Calculated properties

[Tersoff (force field)] ordered Si0.5Ge0.5 (I-4m2): mean atomic volume = 21.3 Å³ per atom
[r2SCAN] RuSi (ruthenium monosilicide) (F-43m): mean atomic volume = 18.4 Å³ per atom
[PBEsol] NiCu (Cmmm): mean atomic volume = 10.8 Å³ per atom
[PBE] TiVCSi (R3m), at 6 GPa: mean atomic volume = 11.9 Å³ per atom
[SevenNet-l3i5 (machine-learned potential)] CsVBr3 (P6_3/mmc), under biaxial strain of +1.5% in the (10-10) plane (remark: not the ground state): mean atomic volume = 35.0 Å³ per atom [measured: unstrained CsVBr3 (P63/mmc): volume = 31.36 Å³/atom (diffraction)]
[PBE] TiSiC2 (P3m1), P3m1 order with 12% unlike pairs: mean atomic volume = 11.8 Å³ per atom
[revPBE+D3(BJ)] Zn2HgSeTe2 (I-4m2): mean atomic volume = 28.1 Å³ per atom
[r2SCAN] ordered BaHf0.5Zr0.5O3 (P4/mmm): mean atomic volume = 14.7 Å³ per atom